Computed values

We ran HSE06 on CoPt2W (Cmcm, orthorhombic) (under 2 GPa pressure) and found that its theoretical bandgap is 0.00 eV.
We ran r2SCAN+rVV10 on PtSn4 (P3121) and found that its formation enthalpy is -0.22 eV atom⁻¹.
When MoTaCN (R-3m, rhombohedral) is calculated with TPSS (remark: doubtful: it includes the strain energy of another functional's geometry), the formation enthalpy is -0.45 eV atom⁻¹.
We ran r2SCAN-L on Rh2O3(II)-type Fe2O3 (Pbcn) and found that its electronic density of states near the Fermi level (within about 0.4 eV) is 0.800 states/eV per atom, its near-EF spin polarization is -10.93 % and its largest single-site spin moment (m_max) is 3.973 Bohr magnetons. Measurements on Fe2O3 (α, R-3c) find an ordered moment of 4.9 μB (for Fe).
When W3MoO12 (I4mm) is calculated with EV93, the absorption edge at α = 10 μm⁻¹ is 1.960 eV, the reflectance at 589 nm is 25.32 %, the n at 589 nm is 2.887, the n at 193 nm is 1.524 and the extinction coefficient k at 193 nm is 0.948.
When a freestanding sheet of SnZrSe4 (biaxially strained in plane by -1%) is calculated with LDA, the electronic density of states near the Fermi level (within about 0.2 eV) is 0.218 states/eV per atom.
When ZnBa3As2O (P4/mmm, tetragonal) (under 1 GPa pressure) is calculated with PBEsol, the median energy of optical transitions is 3.399 eV.
When Ca2VO4 (I4/mmm) is calculated with r²SCAN, the volume is 11.9 Å³ per atom.
When AlB3P4 (R3m, rhombohedral) is calculated with r²SCAN, the theoretical Eg (direct) is 1.672 eV.
When As2SeTe2 (R-3m, rhombohedral) (lattice parameters set to Sc2SeTe2 values) is calculated with optB88-vdW, the elastic constant C33 is 32.46 GPa, the elastic constant C44 is 12.71 GPa and the ν_VRH is 0.252.
When SnCo2Fe (P4/mmm, tetragonal) is calculated with r²SCAN, the total magnetic moment per atom is 1.48 Bohr magnetons per atom. When SnCo2Fe (Fm-3m) is measured, the saturation moment per atom is 1.295 μB (film, 5 K, magnetometry).
We ran HSE06 on KInSe2 (I-42d) and found that its lattice constant a is 7.494 Å, its cell length c is 9.546 Å, its calculated density is 3.863 g/cm^3 and its ⟨dNN⟩ is 2.763 Å.
We ran PBEsol on Li2SrO2 (I4_1/amd, tetragonal) and found that its theoretical bandgap is 3.16 eV.
We ran PBEsol on CaLaAuZn (F-43m) and found that its elastic constant C44 is 28.80 GPa, its ν_VRH is 0.313, its isotropic aggregate VP is 3.505 km/s, its transverse wave speed cT in a polycrystalline solid is 1.828 km/s and its Debye temperature from elastic wave velocities is 210.1 K.
We ran PBEsol on MoSrS4 (I4_1/amd, tetragonal) (+4.5% equibiaxial strain in (001)) and found that its volume is 30.2 Å³ per atom.
We ran MACE-MPA-0 (machine-learned potential) on PbTaCa2O6 (R3, rhombohedral) and found that its lowest optical-branch frequency at the BZ center (negative for an imaginary mode) is 101.3 1/cm.